Calculated properties

Compound	Space group	Case	Method	Remark	Result	experiment
3R-MoS2	R3m	-	vdW-DF2	-	directionally averaged hole effective mass (harmonic mean) 0.839 m0	MoS2 (2H, P63/mmc): hole mass 0.8 m_e (in the basal plane, 20 K, ARPES)
Y4Hf3SnO14	R-3m	-	DFT-r2SCAN	-	directionally averaged hole effective mass (harmonic mean) 1.116 m0	-
Ca6N2AsP	Pmn2_1	-	rev-vdW-DF2	-	directionally averaged hole effective mass (harmonic mean) 0.347 m0	-
BiSbSe2Te	R3m	two-dimensional (2D) nanosheet, 1 layer	PBEsol+D3(BJ)	-	directionally averaged hole effective mass (harmonic mean) 0.411 m0	-
Al6P3SbAs2	C2	-	DFT-PBE	-	directionally averaged hole effective mass (harmonic mean) 0.305 m0; shear modulus (VRH average) 40.74 GPa; polycrystalline Young's modulus (Hill) 102.5 GPa; highest phonon frequency at q = 0 for the cell used in the calculation 394.9 cm-1; ΔE_mix vs. P-4m2 Al2PSb and P-4m2 Al2PAs 4.970 meV per atom	-
3R-MoSe2	R3m	two-dimensional (2D) nanosheet, 3 layers	rVV10	-	directionally averaged hole effective mass (harmonic mean) 0.947 m0	-
HfGeSnSiO8	I-4m2	-	DFT-PBEsol	-	directionally averaged hole effective mass (harmonic mean) 1.583 m0	-
SnGe3Hf2N8	Pm	-	DFT-PBE	doubtful	directionally averaged hole effective mass (harmonic mean) 2.258 m0	-